At the PBE+D3(BJ) level, MoReS$_3$Te (P3m1) shows a ΔH$_f$ of -0.55 eV/atom.

At the MS2 level, cubic perovskite rubidium lead iodide shows a ΔH$_f$ of -1.08 eV/atom.

At the PBE+D3(BJ) level, zinc tin nitride (ZnSnN$_2$) (P$\bar{6}$m2) shows a ΔH$_f$ of 0.74 eV/atom.

At the PBEsol level, ordered Sn$_{0.25}$Ge$_{0.25}$Si$_{0.5}$O$_2$ (C2) (remark: doubtful: it includes the strain energy of another functional's geometry) shows a ΔH$_f$ of -2.17 eV/atom.

According to SevenNet-l3i5 (machine-learned potential), Pb$_3$Hf$_2$SnO$_9$ (P4/mmm) has a ΔH$_f$ of -2.16 eV/atom.

At the r2SCAN level, SnCd2Zn3O6 (P3m1) (remark: doubtful: it includes the strain energy of another functional's geometry) shows a ΔH$_f$ of -1.30 eV/atom.

At the PBEsol level, BaIn$_2$ (P4/nmm) shows a ΔH$_f$ of -0.49 eV/atom.

According to PBEsol, In$_3$Li$_5$O$_4$ (Pm) (remark: doubtful: it includes the strain energy of another functional's geometry) has a ΔH$_f$ of -1.23 eV/atom.

According to LDA, InLiP$_2$O$_6$ (C2) (remark: doubtful: it includes the strain energy of another functional's geometry) has a ΔH$_f$ of -2.09 eV/atom.

At the LDA level, TiSi$_3$O$_8$ (P3) (remark: doubtful: it includes the strain energy of another functional's geometry) shows a ΔH$_f$ of -3.05 eV/atom.

At the vdW-DF-cx level, rock-salt MgSe (Fm-3m) shows a ΔH$_f$ of -1.38 eV/atom. In the lab, it shows a formation enthalpy of -272 kJ/mol (NaCl type (B1), 298 K).

According to r2SCAN, ordered Ta$_{0.5}$Nb$_{0.5}$ZrSi$_2$ (Pmmm) (remark: doubtful: it includes the strain energy of another functional's geometry) has a ΔH$_f$ of -0.39 eV/atom.

According to MACE-MPA-0 (machine-learned potential), ZnSnO$_2$ (P4mm) (remark: doubtful: it includes the strain energy of another functional's geometry) has a ΔH$_f$ of -1.24 eV/atom.

According to PET-OMAD-S+D3(BJ) (machine-learned potential), Ga$_3$P$_2$Sb (P3m1) has a ΔH$_f$ of -0.21 eV/atom.

At the r²SCAN+rVV10 level, WMo3Te8 (Pm) (remark: doubtful: it includes the strain energy of another functional's geometry) shows a ΔH$_f$ of -0.24 eV/atom.

At the MACE-MPA-0 (machine-learned potential) level, lithium niobate (LiNbO$_3$) (C2/m) shows a ΔH$_f$ of -2.59 eV/atom. In the lab, LiNbO3 (rhombohedral, R3c) shows a formation enthalpy of -1342 kJ/mol (powder, 298 K, oxide melt solution calorimetry with thermochemical cycle).

At the LDA level, HfAuSiP (P4/nmm) (remark: doubtful: it includes the strain energy of another functional's geometry) shows a ΔH$_f$ of -0.52 eV/atom.

At the PBE+D4 level, Ga$_4$N$_3$P (Imm2) shows a ΔH$_f$ of -0.13 eV/atom.

According to r2SCAN, Pb2O3 (P21/c) has a ΔH$_f$ of -1.14 eV/atom. In the lab, Pb2O3 (P21/c) shows a formation enthalpy of -491.7 kJ/mol (298 K).

According to PBE, HfZrAl6 (I4mm) (remark: doubtful: it includes the strain energy of another functional's geometry) has a ΔH$_f$ of -0.44 eV/atom.

According to PBE, Fe$_2$Mo (P6$_3$/mmc) (remark: doubtful) has a ΔH$_f$ of -0.01 eV/atom.

According to PBE+U, Ca4Fe6MoO16 (Fmm2) has a ΔH$_f$ of -2.24 eV/atom.

According to revTPSS, ZrSiC$_2$ (P3m1) (remark: doubtful: it includes the strain energy of another functional's geometry) has a ΔH$_f$ of -0.13 eV/atom.

At the r²SCAN+rVV10 level, ReMoO$_6$ (P42$_1$2) shows a ΔH$_f$ of -1.90 eV/atom.

According to PBE, 2H-silver nickelate (P6$_3$/mmc) has a ΔH$_f$ of -0.66 eV/atom.

At the PBE level, PbFe$_2$SnO$_6$ (P4/mmm) shows a ΔH$_f$ of -1.08 eV/atom.

According to LDA, K$_4$ZnCSe (R3m) (remark: doubtful: it includes the strain energy of another functional's geometry) has a ΔH$_f$ of 0.03 eV/atom.

At the PBE level, InGaAlAs$_3$ (P3m1) (remark: doubtful: it includes the strain energy of another functional's geometry) shows a ΔH$_f$ of -0.33 eV/atom.

At the PET-OMat-S+D3(BJ) (machine-learned potential) level, SbB$_6$N$_7$ (Fmm2) shows a ΔH$_f$ of -0.70 eV/atom.

According to PBEsol, ZrNbSi4 (Amm2) has a ΔH$_f$ of -0.62 eV/atom.

At the PET-OMAD-S (machine-learned potential) level, AlB$_7$Sb$_8$ (P$\bar{6}$m2) (remark: doubtful: it includes the strain energy of another functional's geometry) shows a ΔH$_f$ of 0.93 eV/atom.

According to PBE, BaAl$_2$ZrO$_6$ (P2$_1$/m) (remark: doubtful: it includes the strain energy of another functional's geometry) has a ΔH$_f$ of -2.85 eV/atom.